Calculations on In2GaAs3 (space group P3m1) with mBJ yield a calculated largest gap near E$_{F}$ of 0.329 eV and a calculated E$_{LUMO}$ − E$_{HOMO}$ of 0.329 eV.
With PW91, we obtain for a Sn$_\text{P}$ center in Li$_{2}$NO$_{2}$P (space group Cmc2$_{1}$) (1 in 6) a calculated largest gap near E$_{F}$ of 4.310 eV and a calculated E$_{LUMO}$ − E$_{HOMO}$ of 0.000 eV.
With DFT (PBE), we obtain for a neutral V$_\text{Sc}$ center (site 1 of 3) in In$_{2}$N$_{6}$Sc$_{3}$Y (space group Pmm2) (24-atom cell) a calculated largest gap near E$_{F}$ of 1.664 eV and a calculated E$_{LUMO}$ − E$_{HOMO}$ of 0.000 eV.
With DFT-LDA, we obtain for a neutral V$_\text{B}$ center (site 1 of 3) in AlBN$_{2}$ (space group Cm) (36-atom cell) (remark: doubtful: the moment doesn't fit the electron count, so bands are partly filled on this k-mesh) a calculated largest gap near E$_{F}$ of 2.565 eV and a calculated E$_{LUMO}$ − E$_{HOMO}$ of 0.000 eV.
With GFN1-xTB (tight binding), we obtain for a Te$_\text{Se}$ center (site 2 of 3) in SSe$_{3}$W$_{2}$ (space group P3m1) (1 in 12) a calculated largest gap near E$_{F}$ of 1.139 eV and a calculated E$_{LUMO}$ − E$_{HOMO}$ of 1.139 eV.
Experiment gives undoped CaS (Fm-3m) a band gap of 4.41 eV. With DFT (PBEsol), we obtain for a P$_\text{S}$ center in NaCl-type calcium monosulfide (12.5% P) a calculated largest gap near E$_{F}$ of 1.474 eV and a calculated E$_{LUMO}$ − E$_{HOMO}$ of 0.000 eV.
Experimentally, Al0.5In0.5N (alloy, wurtzite, P63mc) has an optical gap of 2.56 eV (film, sputtered on sapphire, degenerate n-type 10^20-10^21 cm-3, Burstein-Moss shifted). Calculations on a C$_\text{N}$ center (site 4 of 6) in AlInN$_{2}$ (space group Cm) (1 in 18) with PBE0 (remark: doubtful) yield a calculated largest gap near E$_{F}$ of 1.601 eV.
Calculations on Al substituting for Si (site 5 of 5) in Ge3Si5 (space group Pm) (1 in 20) with DFT (PBE) yield a calculated largest gap near E$_{F}$ of 0.263 eV and a calculated E$_{LUMO}$ − E$_{HOMO}$ of 0.000 eV.
Measurements on Al3GaO6 (alloy, R-3c) find a band gap of 7.88 eV (film, XPS energy-loss onset). Calculations on a neutral O vacancy (site 1 of 2) in Al3GaO6 (space group R3) (40-atom cell) with PBE0@PBE yield a calculated largest gap near E$_{F}$ of 5.393 eV and a calculated E$_{LUMO}$ − E$_{HOMO}$ of 5.393 eV.
With DFT-LDA, we obtain for Mo$_{3}$S$_{4}$Te$_{4}$W (space group Pm) a calculated largest gap near E$_{F}$ of 0.510 eV and a calculated E$_{LUMO}$ − E$_{HOMO}$ of 0.510 eV.
Measurements on undoped C2Na2Pd (P-3m1) find a smallest direct gap of 2.09 eV (powder, diffuse reflectance). With SCAN, we obtain for a B$_\text{C}$ center in C$_{2}$Na$_{2}$Pd (space group P$\bar{3}$m1) (under -2% of biaxial strain in the (0001) plane (on the ordered crystal's own axes), 1 in 12) a calculated largest gap near E$_{F}$ of 0.472 eV and a calculated E$_{LUMO}$ − E$_{HOMO}$ of 0.000 eV.
Calculations on a neutral Te$_\text{W}$ center in MoSe$_{2}$Te$_{2}$W (space group P$\bar{6}$m2) (24-atom cell) with DFT (PBE) yield a calculated largest gap near E$_{F}$ of 0.453 eV and a calculated E$_{LUMO}$ − E$_{HOMO}$ of 0.049 eV.
Calculations on a Cl$_\text{O}$ center (1-fold site) in grattarolaite (Fe$_{3}$O$_{7}$P) (1 in 21) with DFT (PBEsol) (remark: not the ground state) yield a calculated largest gap near E$_{F}$ of 0.229 eV.
Measurements on AlGaO3 (alloy, R-3c) find a band gap of 6.45 eV (film, XPS energy-loss onset). Calculations on AlGaO$_{3}$ (space group R3c) with rSCAN yield a calculated largest gap near E$_{F}$ of 4.303 eV and a calculated E$_{LUMO}$ − E$_{HOMO}$ of 4.303 eV.
With HSEsol, we obtain for Mg2SnGeO6 (space group R3) a calculated largest gap near E$_{F}$ of 4.555 eV and a calculated E$_{LUMO}$ − E$_{HOMO}$ of 4.555 eV.
Calculations on a neutral H$_\text{i}$ center in GeSi$_{11}$ (space group Pmm2) (24-atom cell) with HSE06 hybrid DFT yield a calculated largest gap near E$_{F}$ of 0.866 eV and a calculated E$_{LUMO}$ − E$_{HOMO}$ of 0.000 eV.